Compound  Space group  Case  Method  Remark  Average electron effective mass [m₀]  expt.
M'-yttrium tantalate  P2/c, monoclinic  at 7.5 GPa  BLYP  doubtful  1.77  -
Ge2SiN4  Imma  +5.4% shear strain between [001] and [100]  DFT (PBEsol)  -  0.33  -
monoclinic ordered Sn₀.₁₂₅Ge₀.₈₇₅Se  Cm, monoclinic  +2.4% biaxial strain parallel to (001)  r²SCAN+rVV10  -  0.28  -
Cd3Zn3S5Se  P3m1  -  GLLB-SC  -  0.17  -
rhombohedral In₄Al₃P₃As₄  R3m, rhombohedral  -0.5% biaxial strain parallel to (0001)  DFT (PBEsol)  -  0.06  -
SI2  P42/mnm  on the lattice of SeI2  DFT (LDA)  doubtful  0.29  -
trigonal HfSnSe₄  P3̄m1, trigonal  +1.6% biaxial strain parallel to (0001), zero out-of-plane strain  PBE+D3(BJ)  -  0.39  -
KBiHf2O6  Amm2  at 8 GPa  mBJ  -  1.41  -
monoclinic KLiTaNbO₆  C2, monoclinic  -  DFT (PBE)  doubtful  2.76  -
tetragonal Ca₂ZnP₂  I4/mmm, tetragonal  -  DFT (PBEsol)  doubtful: the gap is so narrow that the bands may be inverted  0.46  -
tetragonal Ca₂HfZrO₆  P4/mmm, tetragonal  -  DFT (PBE)  -  0.53  -
trigonal InAl₅Sb₆  P31m, trigonal  -1.2% biaxial strain parallel to (101̄0)  AM05  -  0.15  -
hexagonal Ag₃Br₂I  P6̄m2, hexagonal  -  DFT (PBEsol)  doubtful: the gap is so narrow that the bands may be inverted  0.16  -
monoclinic ZrBr₄ (zirconium tetrabromide)  P2/c, monoclinic  +3% biaxial strain parallel to (001), zero out-of-plane strain  GLLB-SC  doubtful  3.00  -
SnSiO4  Cmmm  +2.25% shear strain between [001] and [010]  rev-vdW-DF2  -  0.24  -
hexagonal Y₂InGaO₆  P6̄m2, hexagonal  in the Sc₂InGaO₆ lattice  DFT (r2SCAN)  -  0.45  -
rhombohedral ordered In₀.₅Al₀.₅P  R3m, rhombohedral  +1% biaxial strain parallel to (0001)  vdW-DF-cx  doubtful  0.38  -
trigonal AuCuCl₂  P3m1, trigonal  -  DFT (PBE)  doubtful: the gap is so narrow that the bands may be inverted  0.23  -
tetragonal InBN₂  P4̄m2, tetragonal  -  revPBE  -  0.15  -
orthorhombic Cs₂TeSe₂  Cmc2₁, orthorhombic  +1.6% uniaxial deformation along [010], cell otherwise fixed  DFT (LDA)  -  0.55  -
cubic SrF2  Fm-3m  -  DFT (LDA)  -  0.50  -
rhombohedral ordered Cd₀.₅Zn₀.₅Te  R3m, rhombohedral  -  WC  -  0.05  -
tetragonal strontium titanate  I4/mcm, tetragonal  -3% biaxial strain parallel to (001), zero out-of-plane strain  GLLB-SC  -  0.81  unstrained SrTiO3 (I4/mcm): electron mass = 1.5 m_e (single crystal, quantum oscillations)
rhombohedral K₂TaNbO₆  R3m, rhombohedral  +3% biaxial strain parallel to (0001)  RPBE  -  1.54  -
orthorhombic SnWO₅  Pmn2₁, orthorhombic  -  DFT (PBEsol)  -  0.64  -
orthorhombic ordered Mg₀.₄Zn₀.₆O  Imm2, orthorhombic  +1% biaxial strain parallel to (010), zero out-of-plane strain  DFT (PBEsol)  -  0.23  -
monoclinic ordered Sn₀.₀₆₂₅Si₀.₄₃₇₅Ge₀.₅  Cm, monoclinic  -  GFN1-xTB (tight binding)  doubtful  0.32  -
monoclinic CdSn₅O₆  Cm, monoclinic  -  vdW-DF  -  0.45  -
CdInGaSe4  I-4  -4.5% biaxial strain in the (110) plane, other dimensions held  DFT (r2SCAN)  -  0.15  -
Mg2Br3I  P3m1  -  DFT (LDA)  -  0.27  -
Ge₄SSeTe₂  -  sheet  DFT (PBE)  doubtful  0.36  -
SnSi5Ge6  C2  +3% uniaxial strain along [010]  DFT (PBE)  doubtful: the gap is so narrow that the bands may be inverted  0.13  -